DFT results

When Sn3GeO4 [Cm] is calculated with rev-vdW-DF2, the volume per atom is 17 Å^3/atom. When MoSeTe [P6<sub>3</sub>mc] (+0.8% biaxial strain in the (0001) plane) is calculated with LDA, the strain energy is 1.584 meV atom⁻¹ and the mean in-plane normal stress in the tension-positive convention is 1.532 GPa. We ran PET-MAD-S 1.6 (machine-learned potential) on Cu4SbAs [P4mm] and found that its C<sub>44</sub> is 10.19 GPa, its ν (Hill average) is 0.412, its longitudinal wave speed c<sub>L</sub> in a polycrystal is 3.987 km s⁻¹, its v<sub>t</sub> (polycrystal) is 1.546 km s⁻¹ and its Θ<sub>D</sub> (elastic) is 211.1 K. We ran PET-OMat-S (machine-learned potential) on AgK<sub>5</sub>Se<sub>3</sub> [P-62m] and found that its C<sub>11</sub> is 27.64 GPa, its C<sub>12</sub> is 22.40 GPa, its C<sub>13</sub> is 0.19 GPa, its C<sub>33</sub> is 21.66 GPa and its C<sub>44</sub> is -1.74 GPa. When unstrained AlLaO3 (Pm-3m) is measured, the volume is 11.11 Å³/atom (diffraction). When cubic AlLaO<sub>3</sub> [Pm-3m] (+0.8% biaxial strain in the (001) plane) is calculated with LDA, the volume per atom is 11 Å^3/atom. When Sc2AlN3 [Immm] is calculated with r2SCANh, the calculated E<sub>g</sub> is 1.5 eV. We ran PET-OMat-S (machine-learned potential) on Al<sub>6</sub>Co<sub>2</sub>RhRu<sub>3</sub> [Cm] (-3.6% biaxial strain in the (001) plane) and found that its volume per atom is 12 Å^3/atom. When LiO<sub>5</sub>TiW [Amm2] (-0.75% uniaxial strain along [001]) is calculated with CHGNet 0.3.0 (machine-learned potential), the volume per atom is 12 Å^3/atom.